We ran r2SCAN on ordered GaAs₀.₈₇₅Sb₀.₁₂₅ (space group P3m1, No. 156) and found that its cell parameter a is 4.036 Å and its c-axis lattice parameter is 26.64 Å.

We ran PBEsol on Sr2In2O5 (space group C2/m) and found that its V/N is 14.7 A^3/atom. Experiment gives Sr2In2O5 (Ima2) a volume of 15.46 Å³/atom (diffraction).